Simulation summary

SnSi2CO8 (C2) by MACE-MPA-0+D3(BJ) (machine-learned potential) → shear modulus (Hill average) 32.25 GPa, Young's modulus (Hill average) 78.75 GPa, Poisson's ratio (Hill average) 0.221, longitudinal speed of sound in a polycrystal 4.966 km/s, transverse speed of sound in a polycrystal 2.973 km/s, elastic Debye temperature 428.5 K
Co₆HfGe₄Si₂ (P-6m2, hexagonal) by DFT-r2SCAN → lattice constant a 4.960 Å, lattice constant c 7.582 Å, density 9.032 g/cm³, mean distance to the nearest neighbour 2.390 Å, shortest distance from Si to its first shell of neighbours 2.360 Å, longest distance from Si to its first shell of neighbours 2.369 Å
ordered Hf₀.₅Ti₀.₅O₂ (Pnc2, orthorhombic), under biaxial strain of +1.2% in the (001) plane by DFT-PBE → hole mass (harmonic mean over directions) 1.482 m_e, energy relative to the unstrained cell 3.283 meV/atom, mean in-plane stress, positive in tension 3.997 GPa
Hf4CN2 (I-4m2) by WC → density of states within about 0.2 eV of the Fermi level 0.575 states/eV per atom
Ni6TlAlN2 (P4/mmm), +2.25% biaxial strain in the (001) plane by DFT-PBEsol → density of states within about 0.2 eV of the Fermi level 0.569 states/eV per atom, energy relative to the unstrained cell 10.14 meV/atom, mean in-plane stress, positive in tension 6.546 GPa
GaGeTaO6 (P42nm), at 7.5 GPa by HSE06@PBE → calculated smallest direct gap 4.098 eV
cubic ZrO2 (Fm-3m) by DFT-PBE → static dielectric constant 48; vs expt.: static permittivity = 29.3 (cubic)
Sb₂O₃ (antimony trioxide) (P4₂/mcm, tetragonal) by MACE-MPA-0 (machine-learned potential) → formation energy -1.2 eV/atom; vs expt.: Sb4O6 (senarmontite, Fd-3m): formation enthalpy = -344.3 kcal/mol (298 K)
Al₂GaPAs₂ (P3m1, trigonal) by CHGNet 0.3.0+D3(BJ) (machine-learned potential) → volume 22 Å³/atom
AlAs (aluminum arsenide), under biaxial strain of +0.75% in the (001) plane by PBE+D3(BJ) → volume 23 Å³/atom; vs expt.: unstrained AlAs (F-43m): volume = 22.67 Å³/atom (diffraction)
PtSn4 (Ccce) by rSCAN → density of states within about 0.2 eV of the Fermi level 0.311 states/eV per atom
AlN (P63/mmc), started as NiAs type by RPBE → volume 9 Å³/atom; vs expt.: AlN (P63mc): volume = 10.43 Å³/atom (diffraction)
L10 iron platinum (P4/mmm, tetragonal), under biaxial strain of +1% in the (001) plane by DFT (LDA) (remark: without LO-TO splitting) → highest zone-center phonon frequency 238 cm-1
Y₂PTe₂S (P-3m1, trigonal) by DFT-r2SCAN → formation energy -1.0 eV/atom
NbScSr₂O₆ (P4/mmm, tetragonal) by LAK → calculated smallest direct gap 1.328 eV
ordered In₀.₅Al₀.₅Sb (P3m1, trigonal) by DFT-HSE06 → calculated band gap 1.2 eV